## Mg$_3$ZnO$_4$ (Pm$\bar{3}$m, #221)
HLE17 results
theoretical band gap: 3.7 eV

## SrAu$_4$Sb (F$\bar{4}$3m, #216)
PBEsol results
theoretical band gap: 0.0 eV

## CdZnSSe (P$\bar{4}$m2, #115), in the MgZnSSe lattice
RS-DDH+SOC results
theoretical band gap: 2.3 eV
measured: Cd0.5Zn0.5S0.5Se0.5 (wurtzite, P63mc): band gap = 2.45 eV (film, 300 K, optical transmission)

## FePb (P6/mmm, #191)
r2SCAN+rVV10 results
theoretical band gap: 0.0 eV

## MgCd$_3$S$_2$TeSe (Cm, #8)
DSH results
theoretical band gap: 2.4 eV

## Ag$_2$Cu$_2$TiTe$_4$ (I$\bar{4}$2m, #121), (001) plane strained biaxially by +1.5%
r²SCAN results
theoretical band gap: 1.1 eV

## Li3SbS4 (P-43m), +1% biaxial strain in the (001) plane
HSE06 results
theoretical band gap: 2.3 eV

## AuCu I, ε_[001] = -0.8%, uniaxial
WC results
theoretical band gap: 0.0 eV

## wurtzite GaN (P6$_3$mc, #186)
HISS results
theoretical band gap: 4.0 eV
measured: band gap = 3.4 eV (wurtzite, at Γ)

## Sr$_2$AgO$_2$Br (R$\bar{3}$m, #166)
LDA results
theoretical band gap: 2.7 eV

## Ga$_2$AlN$_3$ (I$\bar{4}$m2, #119), ε_[110] = -1.6%, uniaxial
PBEsol results
theoretical band gap: 2.4 eV
measured: Ga2AlN3 (alloy, P63mc): band gap = 4.09 eV (film, photoluminescence peak)

## AcAgOTe (P4/nmm, #129)
CAM-B3LYP results
theoretical band gap: 4.7 eV

## Pb5Se4Te (R-3m), +2% biaxial strain in the (0001) plane
TASK results
theoretical band gap: 1.3 eV

## ZrCo2As2 (I4/mmm), on the lattice of ZrCo2P2
r²SCAN results
theoretical band gap: 0.0 eV

## MoPd$_5$ (Cmmm, #65)
PBEsol results
theoretical band gap: 0.0 eV

## CsAgPo (P4/nmm, #129)
TASK results
theoretical band gap: 1.8 eV

## w-InN, under +3% shear between [1$\bar{1}$00] and [0001]
HSE06 results
theoretical band gap: 0.6 eV
measured: unstrained InN (P63mc): band gap = 0.7 eV (approximate)

## Ti2Se (P63/mmc), on the lattice of Ti2Te
HSE06 results
theoretical band gap: 0.0 eV

## CsLiZrF$_6$ (P312, #149)
PBEsol results
theoretical band gap: 7.0 eV

## periclase (MgO), ε_[111] = +1%, uniaxial
LC-ωPBE results
theoretical band gap: 12.2 eV
measured: unstrained MgO (NaCl type, Fm-3m): band gap = 8.0 eV

## In$_2$NbVO$_8$ (P2, #3)
PBEsol results
theoretical band gap: 2.1 eV

## YPtInAl$_4$ (P4/mmm, #123)
HSE06 results
theoretical band gap: 0.0 eV

## LuNi4Ge (F-43m), on the lattice of LuNi4Sn
HSE12s results
theoretical band gap: 0.0 eV

## Ge$_4$SnSSe$_4$ (R3m, #160), ε_[1$\bar{1}$00] = +2.25%, uniaxial
HSE06 results
theoretical band gap: 0.5 eV

## Mg$_2$PdZn (Immm, #71)
PBEsol results
theoretical band gap: 0.0 eV

## HgZn$_3$SeTe$_3$ (Pmm2, #25), under +1.12% shear between [100] and [010]
HISS+SOC results
theoretical band gap: 1.4 eV

## LuBrI2 (P21/m), on the lattice of LaBrI2
PBEsol results
theoretical band gap: 2.2 eV

## ScGaSe2Te (Imm2)
HSE12s results
remark: doubtful
theoretical band gap: 0.3 eV

## YHfPdCu (F$\bar{4}$3m, #216)
r2SCAN+D3(BJ)-ATM results
theoretical band gap: 0.0 eV

## Cd2Zn3SeTe4 (R3m)
r2SCAN+rVV10 results
theoretical band gap: 1.0 eV

## Y$_2$NBi (P4/nmm, #129)
HSE06 results
theoretical band gap: 0.0 eV

## RbK3Na2Sb2 (P3m1)
HSE06 results
theoretical band gap: 0.9 eV